Simulation summary

Calculations on Sc₃YIn₂Ga₃Sb₉ in #157 with GGA-PBEsol yield an atomic volume of 25.5 Å^3/atom.

With CHGNet 0.3.0 (machine-learned potential), we obtain for HfCo₂ in #227 an atomic volume of 13.5 Å^3/atom. Experiment gives it a volume of 13.68 Å³/atom (diffraction).

Calculations on Nb3N2 in R-3m (+3% biaxial strain in the (0001) plane) with PET-MAD-S 1.6 (machine-learned potential) yield an atomic volume of 12.9 Å^3/atom.

Calculations on FeIr₃ in #221 with GGA-PBE (remark: not the ground state) yield an atomic volume of 14.0 Å^3/atom.

Calculations on HfSnI8 in P2 with DFT-LDA yield an atomic volume of 37.4 Å^3/atom.

Calculations on bcc Fe in Im-3m (at 8 GPa) with PET-OMat-S (machine-learned potential) yield an atomic volume of 10.7 Å^3/atom. In the lab, Fe (Im-3m) at ambient pressure shows a volume of 11.76 Å³/atom (298 K, diffraction).

Calculations on Bi₂ScLuO₆ in #156 with SevenNet-l3i5 (machine-learned potential) yield an atomic volume of 13.9 Å^3/atom.

Calculations on TiZr2TaSi4 in Pmmm with PET-OMAD-S (machine-learned potential) yield an atomic volume of 16.2 Å^3/atom.